First-principles data

PET-OMAD-S (machine-learned potential) gives MoNbN2 [#166] (remark: doubtful: it relaxed to a cell whose proportions differ from the given one's by over 8%) a lowest optical phonon at the zone centre (negative if imaginary) of -244.6 cm⁻¹.
DFT (PBEsol) predicts that rutile germanium oxide (started as Pnnm) has a lowest optical phonon at the zone centre (negative if imaginary) of 151.3 cm⁻¹, a mean electronic relative permittivity of 4.404 and a long-wavelength refractive index (mean over directions) of 2.099. Experimentally, it has an electronic permittivity of 4.1 (in the basal plane) and a refractive index of 2.05 (tetragonal, rutile).